First-principles data

## tetragonal InAl3Sb4 (space group P-4m2)
LDA results
shear modulus (VRH average): 27.60 GPa
E_Hill: 70.72 GPa
single-crystal elastic constant C11: 96.21 GPa
single-crystal elastic constant C12: 24.56 GPa
single-crystal elastic constant C13: 41.24 GPa

## wurtzite InP (space group P6_3mc)
SCAN results
shear modulus (VRH average): 35.13 GPa
E_Hill: 90.20 GPa
single-crystal elastic constant C11: 120.0 GPa
single-crystal elastic constant C12: 49.66 GPa
single-crystal elastic constant C13: 36.69 GPa
measured: InP (F-43m): shear modulus = 34.3 GPa (isotropic average of measured elastic constants), Young's modulus = 95 GPa (polycrystal)

## orthorhombic In6GaPAs6 (space group Imm2)
SevenNet-0+D3(BJ) (machine-learned potential) results
shear modulus (VRH average): 19.63 GPa
E_Hill: 52.44 GPa

## tetragonal MnFePt6 (space group P4/mmm)
PET-OMat-S (machine-learned potential) results
shear modulus (VRH average): 77.16 GPa
E_Hill: 204.6 GPa
single-crystal elastic constant C11: 318.7 GPa
single-crystal elastic constant C12: 109.7 GPa
single-crystal elastic constant C13: 160.8 GPa
single-crystal elastic constant C33: 262.7 GPa

## trigonal In2AlSb3 (space group P3m1)
PET-OMAD-S (machine-learned potential) results
shear modulus (VRH average): 23.72 GPa
E_Hill: 60.69 GPa
single-crystal elastic constant C11: 81.52 GPa
single-crystal elastic constant C12: 29.10 GPa
single-crystal elastic constant C13: 25.93 GPa
single-crystal elastic constant C33: 87.76 GPa

## monoclinic Ag2CuSn (space group Pm)
MACE-MPA-0 (machine-learned potential) results
shear modulus (VRH average): 18.90 GPa
E_Hill: 52.29 GPa

## monoclinic CoPtPdNi (space group Pm)
PET-OMat-S (machine-learned potential) results
shear modulus (VRH average): 85.18 GPa
E_Hill: 218.3 GPa

## orthorhombic Co9Rh (space group Amm2)
PET-OMat-S (machine-learned potential) results
shear modulus (VRH average): 88.88 GPa
E_Hill: 222.4 GPa
Hill-averaged Poisson ratio: 0.251
speed of sound (longitudinal, polycrystalline): 5.341 km s⁻¹
aggregate shear-wave velocity VS: 3.079 km s⁻¹
Debye temperature from elastic wave velocities: 454.7 K

## rhombohedral SrZrAs2 (space group R-3m)
PET-MAD-S 1.6 (machine-learned potential) results
shear modulus (VRH average): 50.24 GPa
E_Hill: 121.2 GPa
single-crystal elastic constant C11: 133.5 GPa
single-crystal elastic constant C12: 28.04 GPa
single-crystal elastic constant C13: 42.71 GPa
single-crystal elastic constant C33: 124.4 GPa

## tetragonal Pt2NCl (space group P4_2)
SevenNet-l3i5 (machine-learned potential) results
shear modulus (VRH average): 12.71 GPa
E_Hill: 35.38 GPa
single-crystal elastic constant C11: 84.53 GPa
single-crystal elastic constant C12: 44.43 GPa
single-crystal elastic constant C13: 33.76 GPa
single-crystal elastic constant C33: 95.93 GPa

## TaNb5As6 (space group P-6m2)
PET-OMAD-S (machine-learned potential) results
shear modulus (VRH average): 88.47 GPa
E_Hill: 223.0 GPa
single-crystal elastic constant C11: 207.8 GPa
single-crystal elastic constant C12: 89.78 GPa
single-crystal elastic constant C13: 135.8 GPa
single-crystal elastic constant C33: 321.6 GPa

## tetragonal Y2PCl3 (space group P4/mmm)
MACE-MPA-0 (machine-learned potential) results
shear modulus (VRH average): 29.21 GPa
E_Hill: 74.22 GPa
single-crystal elastic constant C11: 120.7 GPa
single-crystal elastic constant C12: 26.27 GPa
single-crystal elastic constant C13: 5.51 GPa
single-crystal elastic constant C33: 171.0 GPa